First-principles data

## Cs2CaZn2Se3S (space group Cm)
hybrid DFT (HSE06) results
calculated band gap: 2.95 eV

## SnAg2BaS4 (space group No. 23)
HISS results
calculated band gap: 1.90 eV
experiment: band gap 1.77 eV (powder, UV-Vis-NIR diffuse reflectance)

## NbScCaBaO6 (space group No. 216)
HISS results
calculated band gap: 5.02 eV

## ZnCdMgO3 (space group No. 156), +0.75% uniaxial strain along [1-100]
hybrid DFT (HSE06) results
calculated band gap: 1.99 eV

## TiNi (space group No. 11), -2% uniaxial strain along [100]
DFT-LDA results
calculated band gap: 0.00 eV
experiment: unstrained TiNi (martensite, P21/m): band gap 0 eV (metallic, no gap)

## H3SBr (space group R3m)
DD-r2SCANH results
calculated band gap: 6.86 eV

## CdMg2Te3 (space group No. 9)
DD-PBE0 results
calculated band gap: 2.86 eV

## Sr2Hf3S8 (space group C2/m), at 6 GPa
hybrid DFT (HSE06) results
calculated band gap: 2.40 eV

## La2NiCuC (space group P4/mmm), on the lattice of La2NiZnC
HISS results
calculated band gap: 0.00 eV

## AuNbTi (space group No. 129), at 16 GPa
DFT (r2SCAN) results
calculated band gap: 0.00 eV

## ZnYAsO (space group No. 166)
PBEsol+U results
calculated band gap: 0.67 eV
experiment: ZnYAsO (P4/nmm): band gap 1.9 eV (optical)

## CuScMg2 (space group No. 139)
hybrid DFT (HSE06) results
calculated band gap: 0.00 eV

## ZnCd2MgS3O (space group No. 6)
TPSS results
calculated band gap: 0.69 eV

## AgKCsSb (space group No. 11), -3.6% biaxial strain in the (001) plane, other dimensions held
r2SCAN+D3(BJ)+SOC results
calculated band gap: 1.17 eV

## elemental rhodium (Rh) (space group No. 194), -2% biaxial strain in the (0001) plane
PBEsol+DMFT results
calculated band gap: 0.00 eV
experiment: unstrained Rh (Fm-3m): band gap 0 eV (a metal, no gap)

## BaIr2P2 (space group I4/mmm)
hybrid DFT (HSE06) results
calculated band gap: 0.00 eV

## rhombohedral trinickel carbide, +2.4% biaxial strain in the (0001) plane, other dimensions held
hybrid DFT (HSE06) results
calculated band gap: 0.00 eV

## argentous fluoride (AgF) (space group No. 194), +2.4% biaxial strain in the (0001) plane, other dimensions held
DFT-LDA results
remark: doubtful: it relaxed to a cell whose proportions differ from the given one's by over 8%
calculated band gap: 0.00 eV
experiment: unstrained AgF (rocksalt, Fm-3m): band gap 2.8 eV (indirect)

## In2P2S2Te5Se (space group P1), +1% uniaxial strain along [010]
DD-RSH-CAM results
calculated band gap: 1.55 eV

## ordered K0.5Rb0.5IO3 (space group No. 6)
BLYP results
calculated band gap: 2.83 eV

## ordered In0.5Ga0.5S0.5Se0.5 (space group No. 186)
SG4 results
calculated band gap: 0.77 eV

## ZnCo2V (space group No. 123), +3% shear strain between [110] and [001]
DFT-LDA results
calculated band gap: 0.00 eV

## Pb2H2O2ClBr (space group No. 156)
hybrid DFT (HSE06) results
calculated band gap: 4.00 eV

## TaInF6 (space group No. 166)
DFT (r2SCAN) results
calculated band gap: 4.06 eV

## Zr2RuSi2 (space group Immm), -1% uniaxial strain along [001]
DFT (r2SCAN) results
calculated band gap: 0.00 eV

## TaKAs2 (space group No. 122)
DFT (r2SCAN) results
calculated band gap: 0.84 eV

## Ba6SSe3Te2 (space group No. 12)
DSH results
calculated band gap: 3.08 eV

## Ta3AlC2 (space group P63/mmc), +1% uniaxial strain along [1-100]
hybrid DFT (HSE06) results
calculated band gap: 0.00 eV

## SnHfS4 (space group No. 156), -0.75% biaxial strain in the (0001) plane
PBE0-1/3 results
calculated band gap: 3.12 eV

## CuNiGe3O8 (space group Cm)
hybrid DFT (HSE06) results
calculated band gap: 3.57 eV

## AlNiPtHf (space group No. 216)
MS-PBEl results
calculated band gap: 0.00 eV

## Zn3HgMg2S6 (space group No. 156)
DFT (PBEsol) results
calculated band gap: 1.04 eV